{"formula": "orthorhombic BaTiO3", "case": "substitutional N on the O site (next to 2 Ti), substitution level 1/18", "xc": "SevenNet-l3i5+D3(BJ) (machine-learned potential)", "energy of substitution [eV]": 5.0}
{"formula": "In3Al2As2Sb3", "sg": "R3m", "case": "(11-20) surface, 8.9 Å film", "xc": "DFT-PBE", "conduction band minimum below the vacuum level [eV]": 3.9}
{"formula": "HfTiSnSiO8", "sg": "I-4m2, tetragonal", "xc": "DFT-PBEsol", "hole effective mass (harmonic mean over directions) [mₑ]": 1.405, "frequency of the highest optical mode at Γ in the computed cell [cm⁻¹]": 974.2}
{"formula": "HfSSe", "sg": "P3m1, trigonal", "case": "neutral Hf vacancy defect, pure-element reservoirs, 27-atom supercell", "xc": "DFT (LDA)", "remark": "doubtful: it includes the strain energy of another functional's geometry", "defect formation enthalpy ΔH_f [eV]": 7.0}
{"formula": "Au3Cu5Sn8", "sg": "P2/m, monoclinic", "xc": "DFT-r2SCAN", "formation energy per atom [eV per atom]": -0.1}
{"formula": "ScTaC2", "sg": "R-3m", "case": "(11-20) surface, 6.4 Å film", "xc": "DFT-PBEsol", "calculated band gap E_g [eV]": 0.0}
{"formula": "PtNiCuAl3", "sg": "I4/mmm", "case": "neutral Cu vacancy, 24-atom cell, from the pure elements", "xc": "MACE-MPA-0 (machine-learned potential)", "defect formation enthalpy ΔH_f [eV]": 0.1}
{"formula": "TaS2", "sg": "R-3m, rhombohedral", "case": "two-dimensional (2D) nanosheet, 3-layer", "xc": "DFT (LDA)", "density of states N(E) averaged over approximately E_F ± 0.2 eV [states/eV per atom]": 0.494}
{"formula": "CsCl-type RbBr", "sg": "Pm-3m, cubic", "case": "(1 1 0) slab, 17.3 Å thick film", "xc": "PBE0@PBE", "calculated band gap E_g [eV]": 5.6, "measured": "bulk RbBr (Fm-3m): band gap 7.2 eV"}
{"formula": "WSSe", "sg": "P-3m1, trigonal", "case": "two-dimensional (2D) nanosheet, thickness 1 layer", "xc": "HSE06@PBE", "remark": "doubtful", "ionization energy [eV]": 6.0}
{"formula": "NbMoSe4", "sg": "Cm, monoclinic", "xc": "PBE+D3(BJ)", "a-axis lattice constant [Å]": 12.47, "cell length b [Å]": 3.356, "length of lattice vector c [Å]": 5.816, "volumetric mass density [g/cm³]": 6.972, "⟨d_NN⟩ [Å]": 2.545, "∠(a, c) of the conventional cell [°]": 98.84}
{"formula": "TiTaMo2Si8", "sg": "C222, orthorhombic", "case": "neutral H in an interstitial position, pure-element reservoirs, 24-atom supercell", "xc": "AM05", "remark": "doubtful: it includes the strain energy of another functional's geometry", "defect formation enthalpy ΔH_f [eV]": 1.0}
{"formula": "Na2HgO2", "case": "slab cut parallel to the (110) plane, ca. 7 Å thick, outermost mercury exchanged for lead", "xc": "DFT-HSE06", "conduction band minimum below the vacuum level [eV]": 2.8}
{"formula": "SnSi5", "sg": "Imm2", "case": "(010) surface, 11.9 Å film, hydrogen-capped", "xc": "DFT-PBEsol", "ionization energy [eV]": 4.3}
{"formula": "MnP-type PdSi", "sg": "Pnma, orthorhombic", "case": "(0 1 0) slab, 5.2 Å thick film", "xc": "DFT-PBEsol", "remark": "doubtful: it includes the strain energy of another functional's geometry", "surface energy γ [J m⁻²]": 1.5}
{"formula": "MoMn", "sg": "Cmmm", "case": "(100) surface, 10.9 Å film", "xc": "DFT-PBE", "density of states N(E) averaged over approximately E_F ± 0.2 eV [states/eV per atom]": 0.898, "spin polarization around the Fermi energy [%]": 13.90, "maximum local spin moment [Bohr magnetons]": 3.510}
{"formula": "MgInAlO4", "sg": "R3m, rhombohedral", "case": "neutral Al self-interstitial, pure-element reservoirs, 28-atom supercell", "xc": "DFT-PBEsol", "remark": "doubtful", "defect formation enthalpy ΔH_f [eV]": 3.6}
{"formula": "Ge2SeTe", "sg": "P21/m", "case": "sheet, 2 layers", "xc": "rev-vdW-DF2", "remark": "doubtful: the cells may differ in a second way, such as a distortion that only some of them made, so their differences needn't come from the stated change", "cleavage energy E_cl [J m⁻²]": 0.5}
{"formula": "ordered In0.5Ga0.5As", "sg": "Amm2, orthorhombic", "case": "substitutional Hg on the Ga site (site 1 of 2), substitution level 1/8", "xc": "DFT-r2SCAN", "remark": "doubtful: it includes the strain energy of another functional's geometry", "energy of substitution [eV]": 1.7}
{"formula": "W3MoS4Se4", "sg": "Pmm2", "case": "neutral Se-on-S antisite (site 1 of 2), 24-atom cell", "xc": "DFT-PBE", "calculated largest energy gap near the Fermi level [eV]": 0.804, "calculated E_LUMO − E_HOMO [eV]": 0.804}
{"formula": "FeBiSbTe4", "sg": "R3m", "case": "sheet, 2 layers", "xc": "optB88-vdW", "density of states N(E) averaged over approximately E_F ± 0.2 eV [states/eV per atom]": 0.666, "spin polarization around the Fermi energy [%]": -72.05, "maximum local spin moment [Bohr magnetons]": 3.248}
{"formula": "Zr4NbN5", "sg": "C2/m", "xc": "DFT-PBE", "formation energy per atom [eV per atom]": -1.6}
{"formula": "BiSbTe3", "sg": "R3m, rhombohedral", "case": "two-dimensional (2D) nanosheet, 2-layer", "xc": "PBE0@PBE", "calculated band gap E_g [eV]": 1.2}
{"formula": "Sn2S3Se", "sg": "Cm", "case": "sheet, 1 layer", "xc": "HSE06@PBE", "remark": "doubtful", "conduction band minimum below the vacuum level [eV]": 4.9}